GGA-PBE gives Li2BaSiTe4 (I-42m, #121) a density of 4.46 g/cm³, an energy above competing phases of -23 meV/atom and a cohesive energy of 3.32 eV/atom.
r²SCAN linear response predicts that Cs2NbVBr6 (P-3m1, #164) (transition: Néel) has a Curie-Weiss temperature by linear response of -456 K.
r2SCAN meta-GGA predicts that MnFeO2 (R-3m, #166) has a volume of 10.3 Å³/atom.
r²SCAN+rVV10 gives Gd2CICl (P3m1, #156) (remark: the magnetic order is undecided) a largest atomic moment of 6.97 μB, a magnetisation of 0.00 T and a lead of parallel spins over the best other order of -0.6 meV per magnetic atom.
r2SCAN meta-GGA predicts that LiIn5Se8 (P-42m, #111) has a bulk modulus of 28 GPa.
r²SCAN+rVV10 predicts that antifluorite Rb2Se (Fm-3m) has a density of 3.27 g/cm³, an energy above competing phases of -161 meV/atom and a cohesive energy of 2.72 eV/atom. Measurements on it find a density of 3.22 g/cm³ (cubic, 298 K) and a cohesive energy of 2.78 eV per atom (heats of formation).
r²SCAN+U gives cubic CaMn7O12 a largest atomic moment of 3.45 μB, a magnetisation of 1.56 T, a size of the spin polarisation at Fermi level of 100 % and a lead of parallel spins over the best other order of 49 meV per magnetic atom.
r2SCAN meta-GGA predicts that Li2BeGeO4 (I-4, #82) has a computed band gap of 5.39 eV.
r2SCAN meta-GGA gives CeIrSi (Pnma, #62) a magnetic moment of 0.26 μB/atom.
HSEsol predicts that CsAuTe (Cmcm, #63) has a formation energy of -0.74 eV/atom.
GGA-PBE predicts that ReP2 (Pnnm, #58) has a bulk modulus of 191 GPa.
GGA-PBE gives ZrNi2ZnSb2 (I-42d, #122) a computed band gap of 0.00 eV.
r²SCAN with spin-orbit coupling in second variation gives YCo2 (P63/mmc, #194) an orbital moment of the most magnetic atom in r2SCAN of 0.087 μB.
PBEsol+DMFT at 600 K with a fixed double counting, paramagnetic predicts that titanium(III) oxide (Immm, #71) (double counting: fixed, kelvin: 600) has a paramagnet's gap by DMFT of 0.0 eV, a mass enhancement by DMFT of 1.4, an electronic heat capacity coefficient γ by DMFT, per formula unit of 8.6 mJ/(mol K²), a paramagnet's largest lasting local moment along one axis by DMFT of 0.2 μB and a largest instantaneous local moment along one axis by DMFT of 1.36 μB. As measured, Ti2O3 (corundum, R-3c) has a band gap of 0.1 eV (earlier experiment).
r2SCAN meta-GGA gives Gd3Co7B2 (R-3m, #166) a magnetic moment of 1.37 μB/atom.
r²SCAN+rVV10 gives ordered CuSe0.5S1.5 (Pm, #6) a formation energy of -0.18 eV/atom.
r2SCAN meta-GGA gives VP2O7 (Fdd2, #43) a density of 2.91 g/cm³, an energy above competing phases of 25 meV/atom and a cohesive energy of 5.54 eV/atom.
r2SCAN meta-GGA gives GdPtCu3Be (R3m, #160) a shear modulus of 37.5 GPa and a Young's modulus of 103 GPa.
HSE06 hybrid DFT gives Cu2MgAl2Te5 (C2, #5) a computed least direct gap of 2.23 eV.
GGA-PBE predicts that Sc6Ni5Al7 (P-6, #174) has a magnetic moment of 0.00 μB/atom.
HSE06 hybrid DFT gives PbPdCl6 (R-3m, #166) a computed least direct gap of 1.60 eV.
HSE06 hybrid DFT gives barium metasilicate (P212121, #19) a computed band gap of 6.38 eV.
r²SCAN+U gives MnTe6O13 (R-3, #148) a formation energy of -1.27 eV/atom.
r2SCAN meta-GGA predicts that CuNb3S6 (P3m1) has a computed band gap of 0.00 eV.